1. SnMoSe4 (space group Cm): rev-vdW-DF2 average volume per atom 23.2 Å³/atom
2. C7H3AtN4 (space group P21), at 1.5 GPa: rVV10 average volume per atom 12.2 Å³/atom
3. C4H4O2 (space group P-1), at a pressure of 4 GPa: HSE06+D3 average volume per atom 8.3 Å³/atom; vs experiment: C4H4O2 (P-1) at ambient pressure: volume = 9.67 Å³/atom (298 K, diffraction)
4. In3GaAs2Sb2 (space group Amm2), -2% (010) biaxial strain: PET-OMat-S (machine-learned potential) average volume per atom 30.6 Å³/atom